formula & symmetry & system & method & calculated minimum direct energy gap [eV] & experimental value \\
\hline
cubic carbon(110) surface & Fd-3m & 6.3 Å film, hydrogen-capped & HSE06@PBE & 3.028 & bulk C (diamond, Fd-3m): smallest direct gap 7.3 eV (298 K) \\
orthorhombic ordered Sb2Se2.5S0.5 & Pmn21 & - & HSE06@PBE & 1.261 & - \\
hexagonal germania(0001) surface & - & 7.7 Å film & HSE06 hybrid DFT & 4.267 & bulk GeO2 (hexagonal, quartz type, P3121): band gap 6.6 eV \\
demicheleite-(I) (bismuth sulfide iodide) & Pnma & (010) surface plane, 6.2 Å film & HSE06@PBE & 2.269 & bulk BiSI (Pnma): smallest direct gap 1.63 eV (room-temperature photoluminescence peak) \\
cubic sodium selenoantimonate(001) surface & I-43m & 18.5 Å film & PBE0@PBE & 2.683 & - \\
ordered Cs0.5Rb0.5I & - & (11-20)-oriented film, about 11 Å thick ({110} on the underlying cubic axes), with Na for the outermost Rb & DFT-LDA & 3.134 & - \\
monoclinic lutetium tantalate(001) surface & P2/c & 10.5 Å film & DFT (PBE) & 3.487 & - \\
galena (lead(II) sulfide) & Fm-3m & (001) surface plane, 14.8 Å film & DFT (PBE) & 0.745 & bulk PbS (rocksalt, Fm-3m): smallest direct gap 0.41 eV (300 K) \\